First-principles data

| Compound | Space group | experiment | Theory | Result |
|---|---|---|---|---|
| hafnium titanium oxide (HfTiO₄) | I4₁md | HfTiO4 (Pbcn): density = 7.21 g/cm³; HfTiO4 (orthorhombic alpha-PbO2 type, disordered, Pbcn): formation enthalpy = -2034 kJ/mol (powder, 298 K, oxide-melt solution calorimetry with tabulated oxide enthalpies) | r2SCAN | ΔE_hull 50 meV atom⁻¹; atomisation energy per atom 7.25 eV/atom; density 7.00 g cm⁻³; DFT+SOC formation energy -3.512 eV/atom |
| O5 Se1 U1 | P2₁/m | formation enthalpy = -1522 kJ/mol (298.15 K) | r²SCAN+rVV10 | ΔE_hull 0.0 meV atom⁻¹; atomisation energy per atom 5.51 eV/atom; density 6.36 g cm⁻³; DFT+SOC formation energy -2.241 eV/atom |
| rubidium copper titanium sulfide (Rb₂Cu₂TiS₄) | P4₂/mcm | - | r2SCAN | ΔE_hull 0.0 meV atom⁻¹; atomisation energy per atom 4.11 eV/atom; density 3.79 g cm⁻³ |
| Ge1 N4 Sn1 Zn2 | I4̄ | - | r2SCAN | ΔE_hull 15 meV atom⁻¹; atomisation energy per atom 3.85 eV/atom; density 6.35 g cm⁻³; DFT+SOC formation energy -0.195 eV/atom |